DFT results

| Compound | Space group | Case | measured | Method | Remark | Result |
|---|---|---|---|---|---|---|
| α-SnSe | - | - | bulk modulus = 39.8 GPa (GeS-type orthorhombic (Phase I), powder, 300 K, EOS fit to synchrotron XRD P-V data) | rVV10 | - | bulk modulus K 30 GPa |
| wurtzite GaN | #186 | - | band gap = 3.4 eV (wurtzite, optical) | LDA | - | computed lowest direct band-gap energy E_dir 2.092 eV |
| CaSrRu2O6 | #225 | - | - | vdW-DF-cx | - | density of electronic states g(E) within roughly 0.2 eV on either side of the Fermi level 0.529 states/eV per atom; electron spin polarization in an energy window around E_F 8.49 %; maximum spin magnetic moment on a single atom 1.058 μ_B |
| CoPtF4 | Cmmm | - | - | GGA-PBE | - | crystal density 6.699 g/cc; mean NN distance 2.062 Å; unit-cell parameter a 7.010 Å; length of lattice vector b 7.134 Å; c-axis length 3.272 Å; average Pt-site bond length (6 nearest neighbors) 2.250 Å |
| W2Mo3 | C2/m | +2% uniaxial strain along [001] | - | EAM (force field) | - | volume per atom 15.9 A^3/atom |
| CaMgTi2O6 | #44 | - | - | GGA-PBE | - | computed lowest direct band-gap energy E_dir 2.335 eV |
| MgZnSi2N4 | #7 | +2.4% [010] uniaxial strain, lateral dimensions fixed | - | GGA-PBEsol | - | hole conductivity effective mass (directional harmonic mean) 1.121 m₀; E_strain 5.767 meV per atom; longitudinal stress in uniaxial tension (+) or compression (−) 7.907 GPa |
| HfGeO4 | Cmmm | on the lattice of HfSnO4 | - | r²SCAN | - | computed lowest direct band-gap energy E_dir 1.109 eV |
| cubic LaAlO3 | #221 | uniaxial [110] strain of -1% | - | GGA-PBEsol | - | electron band mass 0.51 m₀ |
| Ta2O5 | #25 | +4.5% [100]/[001] shear strain | unstrained Ta2O5 (phase not stated): band gap = 4.0 eV (approximate) | HSE06@PBE | - | computed bandgap 3.87 eV |
| InGa2Al2P5 | #160 | - | - | r²SCAN | - | hole conductivity effective mass (directional harmonic mean) 0.341 m₀ |
| Li3V2SbO6 | #12 | - | - | GGA-PBE | - | unit-cell parameter a 5.359 Å; length of lattice vector b 9.495 Å; c-axis length 5.175 Å; crystal density 4.497 g/cc; mean NN distance 2.053 Å; β angle of the conventional unit cell 107.3 deg |
| ordered W0.5Mo0.5O3 | #74 | ε_biax = +0.5% in the (100) plane | - | PBE0@PBE | - | computed bandgap 2.38 eV |
| Ge3C5 | #215 | keeping the Si3C5 lattice | - | GGA-PBEsol | - | lowest zone-center optical phonon frequency (negative if imaginary) 226.3 cm-1 |
| Co2ZrTiO6 | #146 | - | - | SevenNet-l3i5 (machine-learned potential) | without LO-TO splitting | ω_max(Γ) 646 cm-1 |
| IrSn2 | #225 | - | - | LDA | - | bulk modulus K 137 GPa |
| ordered Mg0.25Zn0.75O | #121 | - | Mg0.25Zn0.75O (alloy, P63mc): band gap = 3.83 eV (film, optical absorption) | GGA-PBE | - | computed bandgap 1.30 eV |
| TaNbO5 | #8 | - | - | GGA-PBEsol | - | volume per atom 13.8 A^3/atom |
| ordered Hf0.5Zr0.5O2 | #59 | - | - | HSE06@PBE | - | computed bandgap 6.24 eV |
| Sr2MnCoO6 | #225 | uniaxial [110] strain of -2.4% | - | SevenNet-l3i5 (machine-learned potential) | doubtful | volume per atom 12.0 A^3/atom |
| Co3NiSi8 | #12 | ε_biax = -1.5% in the (100) plane | - | GFN1-xTB (tight binding) | - | volume per atom 13.7 A^3/atom |
| MoAsF | #160 | uniaxial [1-100] strain of +2.25% | - | rVV10 | - | E_strain 3.911 meV per atom; longitudinal stress in uniaxial tension (+) or compression (−) 3.415 GPa |
| Mg2PbSbBr3 | #123 | - | - | GGA-PBE | - | density of electronic states g(E) within roughly 0.2 eV on either side of the Fermi level 0.132 states/eV per atom |
| tiemannite (HgSe) | - | ε_biax = +1.5% in the (001) plane | unstrained HgSe (F-43m): volume = 28.07 Å³/atom (diffraction) | PET-OMAD-S (machine-learned potential) | - | volume per atom 29.0 A^3/atom |
| LuCoTeSe | #156 | keeping the ScCoTeSe lattice | - | GGA-PBEsol | - | density of electronic states g(E) within roughly 0.2 eV on either side of the Fermi level 0.754 states/eV per atom; mean Fermi velocity ⟨v_F⟩ 3.267 10⁵ m/s |
| CsCl-type NiMn | - | - | - | rSCAN | - | magnetic moment 2.39 Bohr magnetons per atom |
| ordered Si0.5Ge0.5 | #187 | ε_biax = -1.5% in the (10-10) plane | - | r²SCAN | - | lowest zone-center optical phonon frequency (negative if imaginary) 68.69 cm-1 |
| zinc-blende AlP | - | - | band gap = 2.5 eV | HSEsol | - | computed bandgap 2.20 eV |
| Ba2Sr2Mn3O10 | #139 | - | - | PBE+U | - | unit-cell parameter a 3.968 Å; c-axis length 28.37 Å |
| RbLiTa2O6 | #146 | keeping the KLiTa2O6 lattice | - | GGA-PBE | - | electron band mass 0.63 m₀ |
| SnSe2 | - | two-dimensional structure | - | HSE | - | computed bandgap 1.47 eV |
| WReS4 | P-6m2 | - | - | LDA | - | density of electronic states g(E) within roughly 0.2 eV on either side of the Fermi level 0.621 states/eV per atom; maximum spin magnetic moment on a single atom 0.018 μ_B |